DFT results

compound	symmetry	case	experiment	theory	remark	mean atomic volume [Å3/atom]
monoclinic BaB<sub>2</sub>S<sub>4</sub>	Cc	+2.4% biaxial strain parallel to (100)	unstrained BaB2S4 (Cc): volume = 20.99 Å³/atom (diffraction)	DFT-PBEsol	-	21.2
SrAu5	P6/mmm	-	volume = 21.10 Å³/atom (diffraction)	PET-OMat-S (machine-learned potential)	-	21.9
HfZr2TiSe8	I-42m	-	-	DFT-PBE	-	23.9
trigonal In<sub>3</sub>GaAl<sub>2</sub>P<sub>6</sub>	P3m1	-	-	PET-OMAD-S (machine-learned potential)	-	22.8
cubic Sr<sub>2</sub>FeI<sub>6</sub>	Fm-3m	2 GPa	-	DFT (LDA)	-	30.0
Sn3As2	Pn-3m	at 1 GPa	-	DFT-PBEsol	-	29.3
orthorhombic TiSO<sub>5</sub>	Pnma	+1.6% biaxial strain parallel to (001)	unstrained TiSO5 (Pnma): volume = 12.95 Å³/atom (298 K, diffraction)	PET-OMAD-S (machine-learned potential)	-	14.0
Sr2ZrTiO6	P4mm	-	-	DFT-PBE	-	13.6
Nb3TiO8	Cmmm	-	-	DFT-PBE	-	11.7
Ga8P7As	R3	+1% biaxial strain in the (0001) plane	-	DFT-PBEsol	-	18.9
Hf3NbFe8	P3m1	-1.6% uniaxial strain along [0001]	-	SevenNet-l3i5 (machine-learned potential)	-	13.9
alpha-elemental tin	-	-	volume = 34.19 Å³/atom (diffraction)	LAK	-	38.1
monoclinic SnSi<sub>4</sub>C	Cm	-0.75% biaxial strain parallel to (010)	-	DFT-PBE	-	19.8
sudburyite (palladium monoantimonide)	-	+4.5% biaxial strain parallel to (10-10)	unstrained PdSb (P63/mmc): volume = 20.10 Å³/atom (diffraction)	revTPSS	-	20.7
TiNiGeSi	Pm	-0.8% biaxial strain in the (001) plane	-	DFT-PBEsol	-	13.8
2H-tungsten(IV) sulfide	P6<sub>3</sub>/mmc	-	volume = 17.68 Å³/atom (diffraction)	rVV10	-	18.6
trigonal Ni<sub>2</sub>CoAl	P3m1	2.5 GPa	-	EAM (force field)	doubtful: it relaxed to a cell whose proportions differ from the given one's by over 8%	11.8
Cd2AsBr	P3m1	+1% biaxial strain in the (0001) plane	-	MACE-MPA-0+D3(BJ) (machine-learned potential)	-	31.4
LaNiAs	P63/mmc	-	-	DFT-PBE	-	20.7
rhombohedral In<sub>5</sub>Ga<sub>2</sub>SbAs<sub>6</sub>	R3m	-	-	GFN1-xTB (tight binding)	-	27.3
Pt3NiSi4	Pmc21	-1.5% biaxial strain in the (001) plane	-	SevenNet-l3i5 (machine-learned potential)	-	14.4
palladium (Pd)	-	-2% biaxial strain parallel to (001)	unstrained Pd (Fm-3m): volume = 14.75 Å³/atom (diffraction)	DFT (r2SCAN)	-	14.8
CuRuRhNiAl4	Pmm2	-	-	PET-MAD-S 1.6 (machine-learned potential)	-	12.8
hexagonal ordered In<sub>0.5</sub>Ga<sub>0.5</sub>Te	P-6m2	-	-	optB86b-vdW	-	33.3